{"compound": "BiSc₂S", "space_group": "R-3m, No. 166", "method": "r2SCAN+rVV10", "theoretical density [g cm⁻³]": 6.34, "energy relative to competing phases [meV atom⁻¹]": 88, "atomization energy per atom [eV per atom]": 4.94, "electronic DOS g(EF) [per eV per atom]": 0.51}
{"compound": "calcium ferrite-type Al₂MgO₄", "space_group": "Pnma, No. 62", "method": "G0W0@r2SCAN, before the exciton", "one-shot GW bandgap before subtracting the exciton binding energy [eV]": 8.72}
{"compound": "Zr₂Se", "space_group": "Pnma, No. 62", "method": "r2SCAN", "theoretical density [g cm⁻³]": 7.16, "energy relative to competing phases [meV atom⁻¹]": 21, "atomization energy per atom [eV per atom]": 5.67, "electronic DOS g(EF) [per eV per atom]": 0.63}
{"compound": "Cd8Zn3AuTe12", "space_group": "P1", "method": "r2SCAN+rVV10", "modulus of rigidity [GPa]": 12, "tensile modulus [GPa]": 33}
{"compound": "Zr₃Hf", "space_group": "P6₃/mmc, No. 194", "method": "r2SCAN", "theoretical density [g cm⁻³]": 8.08, "energy relative to competing phases [meV atom⁻¹]": 34, "atomization energy per atom [eV per atom]": 5.85, "electronic DOS g(EF) [per eV per atom]": 0.70}
{"compound": "(10-1)-oriented O3-type Ni₂BiNa₃O₆ surface", "method": "r2SCAN+U", "surface energy γ [J/m^2]": 0.87}
{"compound": "(100)-oriented NiTmGe₃ surface", "space_group": "Cmmm, No. 65", "system": "no spin", "method": "r2SCAN", "surface energy γ [J/m^2]": 1.15}
{"compound": "Nb7Pt", "space_group": "P4/mmm", "method": "r2SCAN", "volume [Å³/atom]": 17.6}
{"compound": "Sn₃SrCs₄Se₉", "space_group": "R3, No. 146", "method": "HSE06", "theoretical smallest direct band-gap energy Eg,dir [eV]": 2.62, "bandgap calculated with spin–orbit coupling (SOC) [eV]": 2.57}
{"compound": "BiCsCl₄", "space_group": "C2/c, No. 15", "method": "r2SCAN+rVV10", "theoretical density [g cm⁻³]": 3.83, "energy relative to competing phases [meV atom⁻¹]": 41, "atomization energy per atom [eV per atom]": 3.07}
{"compound": "(100)-oriented Ta₁₆Ni₇CuO₄₈ surface", "space_group": "P-1, No. 2", "method": "r2SCAN+U", "remark": "may be polar", "surface energy γ [J/m^2]": 1.46}
{"compound": "anhydrite (CaSO4)", "space_group": "Cmcm", "measured": "formation enthalpy -342.4 kcal/mol (anhydrite, 298 K)", "method": "r2SCAN+rVV10", "formation energy from the elements [eV per atom]": -2.45}
{"compound": "(001)-oriented K2NiF4-type VSr₂O₄ surface", "method": "r2SCAN", "WF [eV]": 1.98}
{"compound": "LaGeSbO₆", "space_group": "P312, No. 149", "method": "HSE06 (on a learned potential's structures, which DFT didn't relax again where its forces were small, with any size correction from that potential's own relaxations, and in HSE06's lattice)", "copper interstitial migration energy along the most favorable pathway (HSE06) [eV]": 0.538}
{"compound": "CdMgBaSe₃", "space_group": "Cmcm, No. 63", "method": "HSE06", "theoretical energy gap [eV]": 2.81}
{"compound": "MgSnN2", "space_group": "Pna21", "system": "interstitial Cu", "method": "r2SCAN", "remark": "may include the filling of a band", "Cu–host binding energy for a single guest atom [eV]": -3.43}
{"compound": "Sb₂Te₂S", "space_group": "R-3m, No. 166", "method": "r2SCAN+D4", "theoretical density [g cm⁻³]": 5.84, "energy relative to competing phases [meV atom⁻¹]": 6}
{"compound": "GaN", "system": "Zn on the Ga site", "method": "derived from HSE06, and from the study of a defect (r2SCAN, against HSE06's band edges, with one trapped carrier's self-interaction removed)", "depth of the dopant acceptor level from the nearest band edge [eV]": 0.57}
{"compound": "ZnCoB4C16N16", "space_group": "P-3m1", "method": "HSE06", "theoretical energy gap [eV]": 4.13}
{"compound": "AgZnInSe3", "space_group": "Cm", "method": "derived from HSE06, and from the study of doping limits (r2SCAN+rVV10, against HSE06's band edges)", "energy span from the hole-doping limit to the electron-doping limit [eV]": 0.83}
{"compound": "CuAgS", "space_group": "Cmcm, No. 63", "measured": "CuAgS (room-temperature orthorhombic (beta), Cmc21): band gap 0.9 eV (optical diffuse reflectance)", "method": "DD-r2SCANH with spin-orbit coupling", "theoretical energy gap [eV]": 0.95}
{"compound": "SiNF", "space_group": "Pmn2₁, No. 31", "method": "r2SCAN+rVV10", "bulk modulus K [GPa]": 82}
{"compound": "(0001)-oriented Ru₃W surface", "space_group": "P6₃/mmc, No. 194", "method": "RPBE", "RPBE ΔE_ads(*H) [eV]": -0.56, "RPBE adsorption energy of CO [eV]": -1.709, "E_ads(H) − E_ads(CO) (RPBE) [eV]": 1.15}
{"compound": "SnIn₂CdAs₄", "space_group": "I-42m, No. 121", "method": "r2SCAN+rVV10", "magnetic moment per atom [μB/atom]": 0.00}